Compound, Symmetry, Case, Functional, Remark, top zone-centre optical mode [cm⁻¹], lab value
hafnium niobium iridium oxide (Hf₂NbIrO₈), Cmm2, -, GGA-PBEsol, without LO-TO splitting, 776, -
alpha-Pt₂Si, -, +1.8% shear deformation between [110] and [001], GGA-PBEsol, without LO-TO splitting, 347, -
AuSnSb, F-43m, -, r²SCAN, without LO-TO splitting, 89, -
barium molybdenum oxide (BaMoO₄), Cmcm, -, GGA-PBEsol, without LO-TO splitting, 897, BaMoO4 (I41/a): highest zone-centre phonon = 892 cm⁻¹ (spontaneous Raman)
scandium bismuth sulfide (ScBiS₂), C2/c, -, MACE-MPA-0 (machine-learned potential), without LO-TO splitting, 323, -
SrMg2PAs, P3m1, -, r²SCAN, without LO-TO splitting, 302, -
intermetallic IrCu₂, C2/m, -, SevenNet-0 (machine-learned potential), without LO-TO splitting, 239, -
yttrium zirconium nitride (Y₂ZrN₃), P-3m1, at 12 GPa, PET-OMAD-S (machine-learned potential), without LO-TO splitting, 564, -
strontium yttrium oxide (SrY₂O₄), Fd-3m, -, PET-MAD-S 1.6+D3(BJ) (machine-learned potential), without LO-TO splitting, 566, -
titanium molybdenum aluminum nitride (Ti₂MoAlN₂), Imm2, at 16 GPa, PET-MAD-S 1.6 (machine-learned potential), without LO-TO splitting, 741, -
lanthanum hafnium tantalum oxide (LaHfTaO₆), P4₂nm, -, GGA-PBEsol, without LO-TO splitting, 804, -
cesium yttrium bismuth hydride (CsYBiH), P3m1, -, r²SCAN, without LO-TO splitting, 1260, -
intermetallic Li₃TbBi₂, P-3m1, -, GGA-PBEsol, without LO-TO splitting, 373, -
ordered Ge₀.₂₅Sn₀.₆₂₅Si₀.₁₂₅, Cmm2, -, GFN1-xTB (tight binding), doubtful: it relaxed to a cell whose proportions differ from the given one's by over 8%; without LO-TO splitting, 376, -
ScAsSe, I4/mmm, -, r²SCAN, without LO-TO splitting, 217, -
Tl₂GeS, I-42d, -, r²SCAN, without LO-TO splitting, 210, -